Computed values

Formula & Symmetry & Case & Method & Remark & Result & experimental value \\
\hline
monoclinic palladium silver sulfide (Pd$_2$AgS$_4$) & No. 10 & - & MACE-MPA-0 (machine-learned potential) & - & formation enthalpy -0.16 eV atom⁻¹ & - \\
tetragonal intermetallic Co$_5$CuAl$_4$ & No. 123 & - & DFT-PBEsol & - & incompressibility 196 GPa & - \\
monoclinic Sb$_2$SO$_5$ & No. 8 & pressurized to 5 GPa & DFT-HSE06 & - & lattice parameter along the a axis 6.272 Å; lattice parameter b 5.748 Å; lattice parameter c 6.440 Å; D$_{calc}$ 5.398 g/cm^3; nearest-neighbor distance averaged over all atoms 1.753 Å; average distance from the Sb site to the atoms in its nearest-neighbour shell 2.356 Å & - \\
MnNiZn6 & I4/mmm & at 12 GPa & PET-OMat-S (machine-learned potential) & doubtful & volume per atom 12.2 A^3/atom & - \\
monoclinic Na$_2$CdSiSeS$_3$ & No. 3 & - & DFT-r2SCAN & - & m$_e$* 0.31 m_0 & - \\
brookite titania & No. 61 & - & GFN1-xTB (tight binding) & doubtful & m$_e$* 2.81 m_0 & TiO2 (anatase, I41/amd): electron mass 1 m_e (single crystal) \\
copper (Cu) & - & +3% uniaxial strain parallel to [001] & GFN1-xTB (tight binding) & - & volume per atom 14.1 A^3/atom & unstrained Cu (Fm-3m): volume 11.58 Å³/atom (diffraction) \\
rhombohedral intermetallic Ta$_7$Rh$_6$ & No. 166 & - & MACE-MPA-0 (machine-learned potential) & - & lowest optical-branch frequency at the BZ center (negative for an imaginary mode) 29.64 cm-1 & - \\
trigonal intermetallic Nb$_2$RhCu$_3$Al$_2$ & No. 156 & with the lattice vectors of Hf$_2$RhCu$_3$Al$_2$ & DFT-HSE06 & - & electronic DOS in a window of about ±0.2 eV centered on the Fermi energy 0.395 states/eV per atom & - \\
rhombohedral magnesium silver chloride (MgAgCl$_3$) & No. 148 & - & PET-OMAD-S (machine-learned potential) & - & volume per atom 21.6 A^3/atom & - \\
GaAl4AsSb4 & Imm2 & at 4 GPa & revTPSS & - & calculated E$_g$ 0.80 eV & - \\
monoclinic Nb$_2$WSiGe$_5$ & No. 5 & - & LAK & - & calculated E$_g$ 0.00 eV & - \\
BeCdSi2As4 & I-4 & - & DFT-PBEsol & - & volume per atom 21.2 A^3/atom & - \\
monoclinic ZnAlGaSe$_2$Te$_2$ & No. 5 & - & DFT-PBEsol & - & mean distance between the aluminum site and the 4 closest atoms 2.525 Å & - \\
tetragonal platinum palladium silicide (PtPdSi$_2$) & No. 123 & - & TM & - & volume per atom 13.9 A^3/atom & - \\
triclinic C$_3$F$_6$ & No. 2 & pressurized to 4 GPa & r2SCAN+D4 & - & volume per atom 10.3 A^3/atom & - \\
orthorhombic calcium manganese oxide (Ca$_2$MnO$_3$) & No. 71 & - & PBE0 & - & net magnetization 0.00 Bohr magnetons per atom & - \\
tetragonal intermetallic Au$_5$Zn$_4$Al & No. 123 & - & SCAN+rVV10 & doubtful: it includes the strain energy of another functional's geometry & formation enthalpy -0.31 eV atom⁻¹ & - \\
orthorhombic tin rhenium sulfide (SnReS$_4$) & No. 51 & - & WC & doubtful: the cells may differ in a second way, such as a distortion that only some of them made, so their differences needn't come from the stated change & electronic DOS in a window of about ±0.4 eV centered on the Fermi energy 0.376 states/eV per atom & - \\
monoclinic YCuGeS$_3$ & No. 11 & - & PET-MAD-S 1.6 (machine-learned potential) & - & incompressibility 45 GPa & - \\
Li2SrGeS3Se & Cm & - & DFT-HSE06 & - & calculated E$_g$ (direct) 2.975 eV; direction-averaged hole mass m$_h$ (harmonic mean) 0.780 m_0 & - \\
orthorhombic La$_2$BiAsO$_4$Te$_2$ & No. 38 & - & DFT-r2SCAN & - & volume per atom 20.4 A^3/atom & - \\
orthorhombic intermetallic Y$_4$AgAl$_3$ & No. 25 & - & DFT-PBEsol & - & electronic DOS in a window of about ±0.2 eV centered on the Fermi energy 0.983 states/eV per atom & - \\
C2H8ClN5O & P-1 & -4.5% uniaxial strain along [001], other dimensions held & r2SCAN+D4 & - & calculated E$_g$ 4.70 eV & - \\
hexagonal hafnium disulphide (HfS$_2$) & No. 187 & - & DFT (LDA) & - & volume per atom 21.0 A^3/atom & - \\
A15 Mo3Pt & Pm-3n & at 5 GPa & AM05 & - & electronic DOS in a window of about ±0.2 eV centered on the Fermi energy 0.988 states/eV per atom & - \\
hexagonal intermetallic TaSn$_2$ & No. 181 & - & r2SCAN+D3(BJ)-ATM & - & electronic DOS in a window of about ±0.2 eV centered on the Fermi energy 0.477 states/eV per atom; energy relative to the Fddd phase 108.1 meV per atom & - \\
Ca8Cu & Fm-3m & - & DFT-PBEsol & - & isotropic shear modulus μ (Hill approximation) 9.92 GPa; Young's modulus (Voigt–Reuss–Hill average) 25.54 GPa; single-crystal elastic constant C11 29.18 GPa; single-crystal elastic constant C12 15.34 GPa; single-crystal elastic constant C44 12.64 GPa; polycrystalline Poisson's ratio ν (Hill average) 0.287 & - \\
rhombohedral plutonium oxide (PuO) & No. 166 & +2.4% axial strain along [1$\bar{1}$00] at fixed cross-section & MACE-MPA-0 (machine-learned potential) & doubtful & strain-induced change in total energy 6.396 meV per atom; applied uniaxial stress (σ > 0 for tension) 5.568 GPa & - \\
orthorhombic AgCNS & - & biaxially strained by +3% in the (001) plane & DFT-r2SCAN & - & direction-averaged hole mass m$_h$ (harmonic mean) 0.943 m_0; strain-induced change in total energy 3.148 meV per atom; half-trace of the in-plane stress tensor (compression negative) 0.920 GPa & - \\
sellaite (magnesium fluoride) & - & biaxially strained by -3% in the (001) plane & optB88-vdW & - & calculated E$_g$ 7.02 eV & unstrained MgF2 (P42/mnm): band gap 12.2 eV \\
trigonal Pt$_3$ZrTeSe$_7$ & No. 156 & +1.5% uniaxial strain parallel to [11$\bar{2}$0] & r2SCAN+D3(BJ) & - & mean transverse strain ε$_{trans}$ -0.716 % & - \\